| crystal | space group | functional | result | observed |
|---|---|---|---|---|
| C4H4ClN3 | Cmce | r²SCAN+rVV10 | mean atomic volume 10.3 Å3/atom | volume = 11.19 Å³/atom (293 K, diffraction) |
| BaMn3(CO3)4 | R32, #155 | r²SCAN+U | spacing between the uppermost valence band and the next one of like spin 0.02 eV | - |
| La2Y3Ru2 | C2/m, #12 | r2SCAN | size of the Ru NMR quadrupolar coupling CQ 91.2 MHz; highest nuclear quadrupole resonance frequency of ruthenium 27.0 MHz | - |
| SrYIn2 | P4/mmm, #123 | r2SCAN | EFG tensor eigenvalue Vzz for In -3.84 ×10²¹ V/m²; (Vxx − Vyy)/Vzz at the In site 0.58; size of the In NMR quadrupolar coupling CQ 71.7 MHz; highest nuclear quadrupole resonance frequency of indium 11.6 MHz | - |
| ScNi3Si2 | P6/mmm | r2SCAN | product of resistivity and electron mean free path along the least favourable axis 16.9 ×10⁻¹⁶ Ω m²; current spin polarization -7 % | - |
| BaAg2GeSeS3 | Cm | r²SCAN+rVV10 | first-neighbor distance r(Ge–S) 2.22 Å; first-neighbor distance r(Ge–Se) 2.35 Å; first-neighbor distance r(Ag–S) 2.56 Å; first-neighbor distance r(Ba–S) 3.25 Å | - |
| Ba2AuGa3Sn4 | P-4m2 | r2SCAN | N(EF) with SOC 0.31 per eV per atom | - |
| LaCuSb | P-6m2, #187 | r2SCAN | CIELAB lightness L* 68; CIELAB a* 8; b* (CIELAB color) -1; C*ab 8 | - |